{"formula": "monoclinic ordered Hf₀.₅Zr₀.₅VS₄", "sg": "P2/m", "case": "+4.5% shear strain between [010] and [100]", "xc": "TPSS", "mean density of states in a window of roughly ±0.4 eV centred on E_F [states/eV per atom]": 0.461, "spin polarisation of the electronic states near the Fermi level [%]": 74.20, "largest atomic spin magnetic moment [μ_B]": 1.102}
{"formula": "trigonal PdNi₂Co", "sg": "P3m1", "xc": "EAM (force field)", "volume [Å^3/atom]": 12}
{"formula": "monoclinic ScYSi₂O₇", "sg": "C2", "xc": "r2SCAN+D3(BJ)-ATM", "average high-frequency dielectric constant": 3.217, "isotropically averaged refractive index n(λ → ∞)": 1.794}
{"formula": "trigonal GaIn₂Sb₃", "sg": "P3m1", "xc": "PBEsol+D3", "remark": "doubtful: it includes the strain energy of another functional's geometry", "formation energy [eV/atom]": -0.1}
{"formula": "monoclinic SiVN₂F₂", "sg": "Pm", "xc": "GGA-PBEsol", "mean Si-site bond distance (CN = 6) [Å]": 2.107}
{"formula": "WC-type VN", "sg": "P6̄m2", "xc": "GGA-PBE", "⟨v_F⟩ [10⁵ m/s]": 2.436}
{"formula": "fluorite MgF₂", "sg": "Fm3̄m", "case": "-1% uniaxial strain along [110]", "xc": "GGA-PBE", "m_e* [m0]": 0.49}
{"formula": "InBeAs", "sg": "P63/mmc", "xc": "GGA-PBEsol", "volume [Å^3/atom]": 20}
{"formula": "cubic AlAgLi₂", "sg": "F4̄3m", "xc": "PET-OMAD-S (machine-learned potential)", "longitudinal sound velocity v_l (polycrystalline) [km s⁻¹]": 4.644, "shear sound speed (polycrystalline) [km s⁻¹]": 2.555, "Debye temperature derived from elastic moduli [K]": 342.8}
{"formula": "cubic NaSbP₂", "sg": "Fd3̄m", "xc": "GGA-PBEsol", "formation energy [eV/atom]": 0.9}
{"formula": "tetragonal TiSrO₃", "measured": "volume = 11.84 Å³/atom (diffraction)", "xc": "PET-OMat-S (machine-learned potential)", "volume [Å^3/atom]": 12}
{"formula": "orthorhombic AgAsF₄", "sg": "Cmmm", "xc": "PET-MAD-S 1.6 (machine-learned potential)", "lowest zone-center optical phonon frequency (negative if imaginary) [cm⁻¹]": -317.5}
{"formula": "rhombohedral MnCdSSe", "sg": "R3m", "xc": "r²SCAN", "remark": "not the ground state; doubtful: so small a gap may close between the k-points", "calculated energy band gap [eV]": 0.1}
{"formula": "Zr3Si5C8", "sg": "P-4", "xc": "GGA-PBE", "remark": "doubtful: it includes the strain energy of another functional's geometry", "formation energy [eV/atom]": 0.0}
{"formula": "monoclinic WTaZrSi₆", "sg": "P2", "case": "+0.75% uniaxial strain along [010]", "xc": "GGA-PBEsol", "volume [Å^3/atom]": 15}
{"formula": "monoclinic Zn₆S₂Se₃Te", "sg": "Cm", "xc": "PBE+D3(BJ)", "m_e* [m0]": 0.12}
{"formula": "Ca4BiAs", "sg": "I4mm", "case": "at 1.5 GPa", "xc": "GGA-PBEsol", "remark": "without LO-TO splitting", "highest phonon wavenumber at q = 0 (without LO–TO splitting) [cm⁻¹]": 235}
{"formula": "delta1-MoN", "measured": "MoN (P63mc): volume = 10.01 Å³/atom (diffraction)", "xc": "r²SCAN", "volume [Å^3/atom]": 10}
{"formula": "orthorhombic NiBaSTe", "sg": "Pmm2", "case": "at 1 GPa", "xc": "GGA-PBEsol", "distance from Te to its farthest first-shell neighbor [Å]": 2.522, "volume change [%]": -1.838}
{"formula": "monoclinic GeSn₂N₄", "sg": "P2₁/m", "xc": "GGA-PBEsol", "shortest N–X distance (X in the first shell) [Å]": 1.830, "distance from N to its farthest first-shell neighbor [Å]": 2.061}
{"formula": "cubic ordered Mg₀.₂₅Zn₀.₇₅O", "sg": "P4̄3m", "case": "-3% uniaxial strain along [001]", "xc": "GGA-PBE", "theoretical density [g/cm^3]": 4.813, "mean distance to the closest neighbouring atom [Å]": 1.989, "shortest Zn–X distance (X in the first shell) [Å]": 2.004, "distance from Zn to its farthest first-shell neighbor [Å]": 2.004, "avg. transverse strain ε_T [%]": 1.276}
{"formula": "zinc-blende GaAs", "sg": "F-43m", "measured": "band gap = 1.4 eV (cubic, 298 K)", "xc": "HSE", "calculated direct gap E_g,dir [eV]": 0.745}
{"formula": "rhombohedral ordered In₀.₈Al₀.₂P₀.₄Sb₀.₆", "sg": "R3m", "case": "+1.5% biaxial strain in the (0001) plane", "xc": "LDA", "volume [Å^3/atom]": 30}
{"formula": "Ge5SiN8", "sg": "F-43m", "xc": "GGA-PBE", "unit-cell edge length a [Å]": 8.225, "theoretical density [g/cm^3]": 6.008, "mean distance to the closest neighbouring atom [Å]": 1.899}
{"formula": "hexagonal Pb₃Y₅", "sg": "P6₃/mcm", "case": "+3% biaxial strain in the (10-10) plane, other dimensions held", "xc": "GGA-PBEsol", "calculated energy band gap [eV]": 0.0}
{"formula": "tetragonal ordered Ge₀.₅Si₀.₅O₂", "sg": "I4₁md", "case": "-0.5% uniaxial strain along [110]", "xc": "GGA-PBEsol", "volume [Å^3/atom]": 9}
{"formula": "rutile TiO₂", "sg": "P4₂/mnm", "measured": "a = 4.59, c = 2.96 Å (powder, X-ray diffraction), density = 4.25 g/cm³ (rutile, synthetic)", "xc": "GGA-PBE", "unit-cell edge length a [Å]": 4.647, "c lattice constant [Å]": 2.968, "theoretical density [g/cm^3]": 4.139, "mean distance to the closest neighbouring atom [Å]": 1.960}
{"formula": "Sc3AlN4", "sg": "Pm", "xc": "GGA-PBE", "theoretical density [g/cm^3]": 3.534, "mean distance to the closest neighbouring atom [Å]": 2.043, "unit-cell edge length a [Å]": 4.523, "lattice parameter b [Å]": 3.579, "c lattice constant [Å]": 6.323, "β angle of the conventional unit cell [°]": 90.04}
{"formula": "orthorhombic ordered Ge₀.₂₅Si₀.₇₅O₂", "sg": "Immm", "case": "+0.75% biaxial strain in the (001) plane", "xc": "RPBE+D3", "volume [Å^3/atom]": 9}
{"formula": "cubic FeScTe₃", "sg": "Pm3̄m", "xc": "PET-OMat-S (machine-learned potential)", "volume [Å^3/atom]": 27}
{"formula": "cubic Co", "sg": "Im3̄m", "measured": "Co (Fm-3m): volume = 11.17 Å³/atom (diffraction)", "xc": "LDA", "volume [Å^3/atom]": 10}
{"formula": "tetragonal CoPtFe₂", "sg": "I4/mmm", "xc": "GGA-PBEsol", "formation energy [eV/atom]": -0.1}